First-principles data

formula  space group  case  method  volume [Å³/atom]  experiment
Y2Te  I4/mmm, #139  -  GGA-PBEsol  26.3  -
BaYAgTe3  Cmcm  -  HSE  32.6  volume 31.42 Å³/atom (diffraction)
Sr2Co(BO3)2  C2/m, #12  -  r²SCAN  11.4  -
La6MoO12  R-3  -  r²SCAN+rVV10  15.8  -
FeIn3Ti2O10  P21  -  r²SCAN+U  11.4  -
Mo  -  spin polarisation off  r²SCAN  15.6  Mo (Im-3m): volume 15.59 Å³/atom (diffraction)
CaBi2Te4  R-3m, #166  -  r²SCAN+rVV10  34.4  -
Gd3AuO6  P-1, #2  -  r²SCAN  14.1  volume 14.15 Å³/atom (diffraction)
Cr2B  I4/mcm, #140  -  r²SCAN  9.2  volume 9.67 Å³/atom (diffraction)
K2Ta3Cl9  P-1, #2  spin polarisation off  r²SCAN  26.0  K2Ta3Cl9 (C2/m): volume 25.31 Å³/atom (293 K, diffraction)
SmPd2Ga2  I4/mmm, #139  -  r²SCAN  18.6  volume 18.52 Å³/atom (298 K, diffraction)
Ag2In2SeS3  C2, #5  -  r²SCAN  25.4  -
YFe4Al8  I4/mmm, #139  -  r²SCAN  14.6  -
PtGeS  Pca2_1, #29  -  r²SCAN+rVV10  16.9  -
Mn3Co3Ga2  P-4m2, #115  -  r²SCAN  12.1  -
La2YSb2  P4/mbm  -  r²SCAN  31.9  -
HgCd2Zn2Se5  I-4m2, #119  -  r²SCAN  26.4  -
rhombohedral Sb2Te3  R-3m, #166  -  r²SCAN+D4  33.1  volume 31.24 Å³/atom (diffraction)
CuNbO3  C2/m  -  r²SCAN+U+rVV10  13.3  volume 13.54 Å³/atom (diffraction)
CdGaAsS  R3m  -  r²SCAN  23.9  -
monoclinic LaPt2Ge2  P2_1/c, #14  -  r²SCAN  19.5  -
Rh2HfSi  Cmcm, #63  -  r²SCAN  15.1  -
OsAl2  I4/mmm, #139  -  r²SCAN  13.8  -
Ca2La2O5  Cmce, #64  -  HSE  14.7  -
HgTe2O2F10  C2/c, #15  -  r²SCAN+rVV10  14.8  volume 15.53 Å³/atom (100 K, diffraction)
defect chalcopyrite CdGa2Te4  -  -  HSEsol  31.4  volume 31.32 Å³/atom (diffraction)
Ba2N  R-3m, #166  -  vdW-DF-cx  33.2  volume 35.03 Å³/atom (293 K, diffraction)
MgCdSe2  Pna21  -  r²SCAN+rVV10  27.2  -
CrTiTaO6  P-42_1m, #113  -  r²SCAN+U  10.7  -
TiTaMo  C2/m, #12  -  r²SCAN+rVV10  16.6  -
Al3SnO6  R-3, #148  -  r²SCAN  10.6  -
Na3HgF6  R3, #146  -  vdW-DF-cx  15.0  -